Formula	Symmetry	System	experiment	Theory	Remark	Calculated smallest direct gap [eV]
ordered LiTa<sub>0.5</sub>Nb<sub>0.5</sub>O<sub>3</sub>	R-3	-	-	PBEsol	-	2.881
TiGeSi2N4O2	P1	-1% uniaxial strain along [010]	-	PBE	-	2.654
InNaS<sub>2</sub>	R-3m	-	-	LDA (VWN)	-	1.873
Al<sub>2</sub>LuO<sub>6</sub>Y	Imm2	-	-	HSE06	-	6.216
zinc blende SZn	-	(001) in-plane biaxial strain of +1.5%	unstrained SZn (zincblende, F-43m): band gap 3.85 eV (19 K, measured value quoted from literature)	HSE06@PBE	-	3.043
Ge<sub>2</sub>HfO<sub>8</sub>Si	Imm2	at 4 GPa	-	LAK	-	3.488
rutile SnO2	P42/mnm	-	band gap 3.5 eV (n-type electrode)	HSE06	-	2.840
ordered Si<sub>0.5</sub>Ge<sub>0.5</sub>	P-6m2	uniaxial strain ε = -0.8% along [11-20]	-	HSEsol	-	0.786
ordered CaSn<sub>0.5</sub>Ge<sub>0.5</sub>F<sub>4</sub>	P4mm	at 4 GPa	-	GW (G₀W₀@PBEsol)	-	5.543
PtS<sub>2</sub>Se<sub>4</sub>Zr<sub>2</sub>	P3m1	-	-	LDA	doubtful: the gap is so narrow that the bands may be crossed or inverted	0.768
cristobalite-type GeO<sub>2</sub>	P4<sub>1</sub>2<sub>1</sub>2	(001) in-plane biaxial strain of -1.2%	unstrained GeO2 (rutile, P42/mnm): band gap 4.68 eV (10 K, optical absorption)	HSE06@PBE	-	5.313
4H-CSi	-	-	CSi (cubic, F-43m): smallest direct gap 6.0 eV (300 K)	PBE+D3	-	3.416
ordered Ge<sub>0.5</sub>Si<sub>0.5</sub>O<sub>2</sub>	Cmmm	uniaxial strain ε = +1.2% along [001]	-	PBEsol	-	2.994
GeSe	-	sheet, +2.25% uniaxial strain along a shortest lattice vector, other dimensions held	-	r2SCAN	-	1.131
InAl4Sb5	Cm	-	-	PBEsol	-	1.041
cubic HfO<sub>3</sub>Pb	-	-	HfO3Pb (perovskite, Pbam): band gap 3.4 eV (optical measurement)	optB88-vdW	-	2.534
ordered Ga<sub>0.5</sub>Al<sub>0.5</sub>N	P3m1	at 2.5 GPa	-	HSE06@PBE	-	4.210
S<sub>4</sub>SnZr	P-3m1	-	-	GW (G₀W₀@PBE)	-	2.364
LuO<sub>6</sub>Y<sub>3</sub>	R3	(0001) in-plane biaxial strain of +1.2%	-	WC	-	4.236
PtS<sub>4</sub>Se<sub>2</sub>W<sub>2</sub>	Cm	-	-	PBE	doubtful: the gap is so narrow that the bands may be crossed or inverted	0.405
Al<sub>2</sub>GaP<sub>3</sub>	Cc	-	-	PBE+D3(BJ)	-	1.987
ordered Hf<sub>0.5</sub>Ti<sub>0.5</sub>O<sub>2</sub>	P-42<sub>1</sub>m	uniaxial strain ε = +1% along [100]	-	PW91	-	2.440
zinc-blende CdS	F-43m	+1.5% biaxial strain in the (111) plane, other dimensions held	unstrained CdS (sphalerite, F-43m): band gap 2.42 eV (298 K)	GW (G₀W₀@PBE)	-	1.809
Ge<sub>3</sub>N<sub>8</sub>Zr<sub>3</sub>	R3	(0001) in-plane biaxial strain of +2.4%	-	PBE	-	1.151
ordered Ba<sub>0.5</sub>Sr<sub>0.5</sub>TiO<sub>3</sub>	Amm2	-	Ba0.5Sr0.5TiO3 (alloy, Pm-3m): smallest direct gap 3.96 eV (film, optical transmittance)	HSE06	-	3.792
Al<sub>2</sub>Ga<sub>2</sub>InP<sub>6</sub>Y	Cm	-	-	GW (G₀W₀@PBE)	-	1.990
MgTe	Fm-3m	-	MgTe (F-43m): band gap 3.5 eV (quoted in the Experimental column of Table 1)	AM05	-	2.197
ordered YBiSe<sub>1.5</sub>Te<sub>1.5</sub>	Cm	(100) in-plane biaxial strain of -4.5%	-	PBE0@PBE	-	2.113
NaCaSb	P4/nmm	-	-	LDA	-	1.284
ordered InP<sub>0.5</sub>As<sub>0.5</sub>	R3m	-	-	mBJ	-	0.751
O<sub>6</sub>PbSrTi<sub>2</sub>	P4/mmm	+2.4% biaxial strain in (001), no Poisson relaxation	-	HSE06	-	3.262
AgCuI<sub>2</sub>	P3m1	-	-	PBE0+D3(BJ)-ATM	-	3.159